According to r2SCAN+rVV10, NaSn (P4/mmm) has an atomic volume of 25 Å³/atom. In the lab, NaSn (I41/acd) shows a volume of 29.85 Å³/atom (295 K, diffraction).
According to r2SCAN, inverse perovskite Sr₃GeO (Pnma) has an atomic volume of 26 Å³/atom. In the lab, Sr3GeO (Pnma) shows a volume of 25.73 Å³/atom (diffraction).
At the r2SCAN+D4 level, NbSeBr (R3m) shows a theoretical lowest direct bandgap of 1.29 eV.
According to anisotropic Eliashberg theory in r2SCAN, Mg₂PtCu (Fm3̄m) has a Tc within anisotropic Migdal-Eliashberg theory at the r2SCAN level of 0.0 K.
According to HSE06, Na₂BeTiO₄ (Pc) has a theoretical lowest direct bandgap of 6.15 eV.
At the r2SCAN level, ThP₂ (I4mm) shows an atomic volume of 23 Å³/atom.
According to a calculation of effective masses (r2SCAN on HSE06's structure, without spin-orbit coupling), Mg₂ZnPN (P4/mmm) has a mean hole effective mass mh* of 0.37 m₀, an electron density-of-states effective mass of 0.18 m₀, an electron effective mass in the lightest direction of 0.18 m₀, a heaviest principal electron mass of 0.19 m₀, an energy separation to the next conduction band at the CBM of 3.27 eV and a density of states effective mass of holes mdh of 1.62 m₀.
According to HSE06, on the structure from r2SCAN, BiTaOF₆ (Cmme) has an ion-clamped dielectric constant from the HSE06 hybrid functional of 2.82.
At the HSE06 level, YPaO₄ (I4₁/amd) shows a theoretical lowest direct bandgap of 4.70 eV.
According to r2SCAN, NaHgSb (F4̄3m) has a net magnetization of 0.0 μB/atom.
At the the Wannier-Mott model (on r2SCAN's masses and permittivity) level, Ba2ZrTiO6 (Fm-3m) shows a Wannier-Mott exciton binding energy of 0.222 eV and an effective Bohr radius of the Mott-Wannier exciton of 6.3 Å.
At the r2SCAN+rVV10 level, LiCa2LuSe4 (Cmmm) shows a formation energy from the elements of -2.1 eV/atom.